Computed values

CsRbPb2I6 (Fm-3m) by HSEsol => volume 49.0 Å^3/atom
CaH4Rb2 (I4/mmm, No. 139) by DFT (r2SCAN) => volume 21.3 Å^3/atom; vs lab value: volume 21.57 Å³/atom (diffraction)